When Bi3SbTe6 [Cm] is calculated with HSEsol, the calculated smallest direct gap is 0.395 eV.

When the (1 1 0) CsCl-type cesium bromide surface [Pm3̄m] (12.0 Å film) is calculated with HSE06@PBE, the calculated smallest direct gap is 5.047 eV. In the lab, bulk CsBr (Pm-3m) shows a band gap of 7.3 eV.

When a free-standing 2D crystal of δ-gallium selenide [P6₃mc] (3 layers) is calculated with PBE0@PBE, the calculated smallest direct gap is 2.611 eV. In experiments on GaSe (P63mc), the band gap is 3.5 eV (film, 1 layer, 77 K, scanning tunnelling spectroscopy).

We ran LDA on the (1 1 1) cuprite-type silver oxide surface [Pn3̄m] (10.7 Å film) and found that its calculated smallest direct gap is 0.438 eV. In experiments on bulk Ag2O (Pn-3m), the band gap is 1.4 eV.

When a (001) film of Cu2S (about 8 Å thick, with Au for the outermost Cu) is calculated with r2SCAN, the calculated smallest direct gap is 1.143 eV.

When Ge₂P₃Si [Cm] is calculated with HSE06@PBE, the calculated smallest direct gap is 0.847 eV.

We ran WC on the (0 0 1) facet of CsSrBr₃ (cesium strontium bromide) [Pnma] (12.1 Å film) and found that its calculated smallest direct gap is 4.276 eV.

We ran PBE on the (101̄0) Pb₃SeTe₂ surface [P3̄m1] (15.8 Å film) and found that its calculated smallest direct gap is 0.660 eV.

When the (111) surface of fluorite CdF2 [Fm-3m] (15.8 Å film) is calculated with RPBE, the calculated smallest direct gap is 3.473 eV. Experimentally, bulk CdF2 (Fm-3m) has a smallest direct gap of 8.7 eV.

When a free-standing 2D crystal of orthorhombic silicon diphosphide [Pbam] (1 layer) is calculated with HSE06@PBE, the calculated smallest direct gap is 2.258 eV. In experiments on bulk SiP2 (Pbam), the optical gap is 1.89 eV (300 K, optical absorption).

We ran PBE0@PBE on a sheet of SbBr3 [R-3] (1 layer) and found that its calculated smallest direct gap is 4.702 eV.

When the (010) surface of Lu2YN3 [Immm] (4.8 Å film) is calculated with PBE (remark: doubtful), the calculated smallest direct gap is 0.552 eV.

We ran PBE on Sc4InN5 [I4/mmm] and found that its calculated smallest direct gap is 0.237 eV.

When a free-standing 2D crystal of ordered GaTe₀.₅Se₀.₅ [P3̄m1] (3 layers) is calculated with PBE0@PBE, the calculated smallest direct gap is 2.072 eV. As measured, GaTe0.5Se0.5 (alloy, monoclinic, C2/m) has a band gap of 1.8 eV (nanostructure, photoluminescence).

We ran PBEsol on the (0 1 0) ordered Ba₀.₂Sr₀.₈O surface [Immm] (7.8 Å film) and found that its calculated smallest direct gap is 2.314 eV.

When a free-standing 2D crystal of TiS₃ (titanium trisulfide) [P2₁/m] (3 layers) is calculated with HSE06 (remark: doubtful: the run may have ended in a false, metastable or unconverged electronic or spin state), the calculated smallest direct gap is 1.081 eV. In the lab, bulk TiS3 (P21/m) shows a band gap of 1.3 eV.

We ran LDA on PtS₄Sn [P2/m] and found that its calculated smallest direct gap is 0.976 eV.

When Rb₂O (rubidium oxide) [R3̄m] is calculated with r2SCAN, the calculated smallest direct gap is 0.718 eV.

We ran HSE06@PBE on the (1 0 0) As₂Ga₃P surface [I4̄m2] (5.9 Å film) and found that its calculated smallest direct gap is 1.438 eV.

We ran GLLB-SC on 4H-SiC [P63mc] and found that its calculated smallest direct gap is 4.723 eV. In the lab, SiC (cubic, F-43m) shows a smallest direct gap of 6.0 eV (300 K).

We ran PBE on the (1 0 0) ClCsO₃ surface [Pmn2₁] (6.6 Å film) and found that its calculated smallest direct gap is 5.335 eV.

When ordered CdS₀.₅Se₀.₅ [P3m1] is calculated with HSE06, the calculated smallest direct gap is 1.794 eV.

When the (112̄0) ordered PbTe₀.₅S₀.₅ surface [R3̄m] (8.9 Å film) is calculated with LDA, the calculated smallest direct gap is 1.206 eV.

We ran WC on the (1 1 0) HfNi₂Sn₂Ti surface [Pmn2₁] (3.8 Å film) and found that its calculated smallest direct gap is 0.230 eV.